Calculated properties

- monoclinic YPd₂Zn₅ in C2/m: PBEsol volume 17 Å³/atom
- tetragonal HfPd₂Cu in I4/mmm: PBEsol volume 15 Å³/atom
- orthorhombic niobium(V) oxide (Nb₂O₅) in Pbam: BLYP volume 18 Å³/atom; vs experiment: Nb2O5 (C2/c): volume = 11.91 Å³/atom (diffraction)
- monoclinic In₄GaBAs₆ in Pm: LDA volume 24 Å³/atom
- tetragonal Ti₂Au₂AlTl in P4̄m2: r²SCAN volume 20 Å³/atom
- rhombohedral TaNb₂WC₄ in R3m: PET-OMat-S (machine-learned potential) volume 11 Å³/atom
- monoclinic CdBe₂Se₂S in Cc: r²SCAN volume 19 Å³/atom
- tetragonal Fe₄Cu₂Al₃Ga₃ in I4/mmm: PBEsol volume 12 Å³/atom
- tetragonal Zr₅Pt₃ in P4̄m2: r²SCAN volume 19 Å³/atom
- orthorhombic MgIrLi₂ in Fmmm: PET-OMAD-S (machine-learned potential) volume 14 Å³/atom
- orthorhombic AgInBi in Immm: PBEsol volume 24 Å³/atom
- tetragonal Ca₂LaAu₂ in P4/mbm: r²SCAN volume 28 Å³/atom
- tetragonal K₂HgSnTe₄ in I4̄2m: HSE06 volume 35 Å³/atom
- WC-type HfS in P-6m2: PBEsol volume 17 Å³/atom
- CaMgF4 in C2/c: HSE06 volume 12 Å³/atom
- monoclinic FePd₈CuNi in Cm: PBEsol volume 14 Å³/atom
- BaGeAs2 in I-42d: PBEsol volume 27 Å³/atom
- monoclinic iron(II) pyrophosphate (Fe₂P₂O₇) in C2/m: r2SCAN+rVV10 volume 11 Å³/atom; vs experiment: Fe2P2O7 (P21/c): volume = 11.11 Å³/atom (298 K, diffraction)
- orthorhombic GaAlS₂Se in Cmc2₁: MACE-MPA-0+D3(BJ) (machine-learned potential) volume 21 Å³/atom
- tetragonal aluminium phosphide (AlP) in P4₂/mnm: SevenNet-0 (machine-learned potential) volume 21 Å³/atom
- Hf2AgCu in P4mm: MACE-MPA-0 (machine-learned potential) volume 18 Å³/atom
- monoclinic Pd₅PtB₄ in C2: PBEsol volume 12 Å³/atom
- rhombohedral CaHf₃N in R3̄m: r²SCAN volume 19 Å³/atom
- tetragonal BaNiGa₃ in I4mm: SevenNet-l3i5 (machine-learned potential) volume 21 Å³/atom
- MgPb2SnSe4 in C2/m: r²SCAN volume 27 Å³/atom
- tetragonal zirconium germanate (ZrGeO₄) in I4₁/amd: LDA volume 12 Å³/atom; vs experiment: ZrGeO4 (I41/a): volume = 10.41 Å³/atom (diffraction)
- orthorhombic Rb₂K₄AsBi in Amm2: MACE-MPA-0+D3(BJ) (machine-learned potential) volume 42 Å³/atom
- rhombohedral cesium tribromide (CsBr₃) in R3̄m: r²SCAN volume 38 Å³/atom
- tetragonal Lu₂Cu₂In in P4/mbm: MACE-MPA-0 (machine-learned potential) volume 20 Å³/atom
- orthorhombic Cu₃AsS₂Se₂ in Fmm2: r²SCAN volume 20 Å³/atom
- trigonal germanium diselenide (GeSe₂) in P3₁21: r²SCAN volume 27 Å³/atom
- orthorhombic MgY₃Ir₂RhZn₂ in Amm2: PBEsol volume 19 Å³/atom